Computed values

| Compound | Symmetry | Theory | Result | expt. |
|---|---|---|---|---|
| Cr₂₃C₆ | Fm-3m, No. 225 | LAK | volume 11.8 Å³ per atom | volume = 10.41 Å³/atom (diffraction) |
| Nb3Br8 | R-3m | rVV10 | net moment 0.00 μB per atom | - |